Calculated properties

Compound & Symmetry & Theory & Average volume per atom [Å^3/atom] & measured \\
\hline
orthorhombic CuGeO3 & Pmma & r²SCAN & 12 & volume 11.95 Å³/atom (diffraction) \\